Computed values

| Crystal | Space group | System | Functional | Remark | Result | measured |
|---|---|---|---|---|---|---|
| L12 Pd3Fe | - | - | PBE | - | magnetic moment per atom 1.1 μB/atom | saturation moment per atom = 1.1 μB (Cu3Au type, polycrystal, atomically ordered, extrapolated to 0 K, magnetisation) |
| WNb | Pm-3m | at 8 GPa | LDA | without LO-TO splitting | highest-frequency Γ mode without LO–TO splitting 250 cm⁻¹ | - |
| YAl5N6 | C2/m | - | PBE | - | Al-site bond length averaged over the 6 nearest neighbours 2.102 angstrom | - |
| fluorite ThO2 | - | +1% biaxial strain in the (001) plane | r2SCANh+SOC | - | calculated lowest direct band-gap energy E_dir 5.833 eV | unstrained ThO2 (fluorite (cubic), Fm-3m): band gap = 5.4 eV (single crystal, spectroscopic ellipsometry) |